DFT results

Calculations on the (010) surface plane of dithallium tritelluride (Tl₂Te₃) (space group C2/c) (9.7 Å film) with DFT (PBEsol) yield a theoretical E_gap of 0.53 eV. Experimentally, bulk Tl2Te3 (C2/c) has a band gap of 0.7 eV (single crystal, conductivity and Hall effect).
Calculations on GaN₄PZn₂ (space group Pmn2₁) with MGGAC yield a theoretical E_gap of 2.83 eV.
Calculations on Sc5Ir4In (space group P4/mmm) with HSE12s yield a theoretical E_gap of 0.00 eV.
Calculations on ordered Rb₂Se₀.₂₅S₀.₂₅Te₀.₅ (space group P2/m) with HSE06 hybrid DFT yield a theoretical E_gap of 2.55 eV.
Calculations on Al₃Cu₂RhSc₂Zr (space group Amm2) with vdW-DF3-opt1 yield a theoretical E_gap of 0.00 eV.
With HSE06 hybrid DFT, we obtain for Hg₃Se₄Sn (space group I4̄2m) a theoretical E_gap of 0.74 eV.
Calculations on the (010) surface of PtPdSi2 (space group Pmc21) (18.0 Å film) with DFT-LDA yield a theoretical E_gap of 0.00 eV.
With HISS, we obtain for a lacunar spinel GeSe₈V₄(001) slab (10.0 Å film) a theoretical E_gap of 0.00 eV.